DFT results

Formula, Symmetry, Case, Method, Remark, Result, expt.
Mg2SnSiP4, No. 82, -, rVV10, -, volume 23.4 Å³ per atom, -
HfMnRu2, No. 123, -, AM05, -, calculated band gap 0.00 eV, -
CaPtSiGe2, No. 107, -, HISS, without LO-TO splitting, top optical phonon 374 cm⁻¹, -
Sr2CuZn, No. 160, -, HSE06, -, volume 34.0 Å³ per atom, -
rock-salt TiN, -, +2.4% equibiaxial strain in (111), HISS, -, volume 9.5 Å³ per atom, unstrained TiN (Fm-3m): volume = 9.49 Å³/atom (diffraction)
CaYIr2Ga, No. 44, -, PBEsol, -, lowest optical phonon at the zone centre (negative if imaginary) 90.19 cm⁻¹, -
In2LuAlS6, No. 146, -, PBEsol, -, mean electron mass 0.22 electron masses, -
ruarsite (RuAsS), P21/c, -, PET-MAD-S 1.6 (machine-learned potential), without LO-TO splitting, top optical phonon 444 cm⁻¹, -
Ca3ZnN2O, No. 123, -, MACE-MPA-0+D3(BJ) (machine-learned potential), -, shear modulus (Hill average) 43.52 GPa; Young's modulus (Hill average) 111.5 GPa; elastic constant C11 140.6 GPa; elastic constant C12 47.50 GPa; elastic constant C13 39.51 GPa; elastic constant C33 246.5 GPa, -
HfNbMo2N4, No. 10, at the lattice parameters of HfZrMo2N4, PBEsol, -, density of states within about 0.2 eV of the Fermi level 0.430 states/eV per atom, -
Al7As5Sb2, No. 160, -, PBEsol, -, volume 24.6 Å³ per atom, -
Na6AsPS8, No. 6, -, r²SCAN, -, density 1.966 g/cm³; mean distance to the nearest neighbour 2.334 Å; lattice constant a 6.760 Å; lattice constant b 8.526 Å; lattice constant c 7.333 Å; β of the conventional cell 90.25 °, -
L12 MnNi3, No. 221, under uniaxial strain of -1% in the [001] direction, HISS, -, largest spin moment on one atom 4.060 μB, "unstrained MnNi3 (Pm-3m): ordered moment = 3.2 μB (for Mn, ordered alloy)"
Sb2Se2Te, R3m, -1.2% uniaxial strain along [1-100], rVV10, -, volume 29.9 Å³ per atom, unstrained Sb2Se2Te (R3m): volume = 28.79 Å³/atom (diffraction)
AuIn2, No. 140, -, r²SCAN, -, lowest optical phonon at the zone centre (negative if imaginary) 27.17 cm⁻¹, -
In4PAsSb2, No. 160, -, r²SCAN, -, energy of formation -0.27 eV per atom, -
Pt3SeS3Te2, No. 156, +2.4% equibiaxial strain in (0001), HSE06+D3(BJ), -, calculated band gap 0.00 eV, -
MgPb4Se3S2, Immm, -, PBEsol, doubtful: the cell and its end members may not have kept one structure, energy of mixing from MgPb4S5 and MgPb4Se5 in the Immm structure 9.367 meV/atom, -
FeCuC5N6O, No. 107, "+2.4% equibiaxial strain in (001), other strain components zero", PBEsol, -, lowest optical phonon at the zone centre (negative if imaginary) 29.20 cm⁻¹, -
Mg2GeO4, Imma, -, rigid-ion Morse (force field), -, lowest optical phonon at the zone centre (negative if imaginary) 154.0 cm⁻¹, -
HfRhCuSi2, No. 119, -, TM, -, density of states within about 0.2 eV of the Fermi level 0.406 states/eV per atom, -
SrN3F, No. 11, -, PET-MAD-S 1.6+D3(BJ) (machine-learned potential), -, shear modulus (Hill average) 19.38 GPa; Young's modulus (Hill average) 49.38 GPa; Poisson's ratio (Hill average) 0.274; longitudinal speed of sound in a polycrystal 4.246 km/s; transverse speed of sound in a polycrystal 2.368 km/s; elastic Debye temperature 323.5 K, -
Sr5N2S2, No. 12, -, r²SCAN, -, volume 25.2 Å³ per atom, -
CuAuGaBO4, No. 82, -, HSE06, -, energy of formation -1.23 eV per atom, -
KZn2Cd2As3, R-3m, -, BLYP, -, density of states within about 0.2 eV of the Fermi level 0.113 states/eV per atom, -
Na2CuAsSe4, No. 121, -, HISS, -, calculated smallest direct gap 1.677 eV; hole mass (harmonic mean over directions) 1.260 m_e, -
Mg2Zn3S3Se2, No. 160, -, LDA, -, volume 21.3 Å³ per atom, -
Li2TlAlSe4, I-4, -1% biaxial strain in the (001) plane, PBEsol, without LO-TO splitting, top optical phonon 376 cm⁻¹, -
α-SnS, Pnma, -1.2% biaxial strain in the (010) plane, PBEsol, doubtful: it relaxed to a cell whose proportions differ from the given one's by over 8%, calculated smallest direct gap 0.607 eV, "unstrained SnS (orthorhombic, Pnma): smallest direct gap = 1.3 eV (bulk)"
Sc6AgAuIn4, No. 139, -, PBEsol, -, density of states within about 0.4 eV of the Fermi level 0.841 states/eV per atom; shear modulus (Hill average) 35.14 GPa; Young's modulus (Hill average) 92.22 GPa; elastic constant C11 140.4 GPa; elastic constant C12 29.44 GPa; elastic constant C13 74.80 GPa, -
MoS3, No. 74, +1% equibiaxial strain in (001), HSE06, -, calculated band gap 0.00 eV, -
AgZnAlS3, No. 8, -, r²SCAN+D4, -, hole mass (harmonic mean over directions) 1.263 m_e, -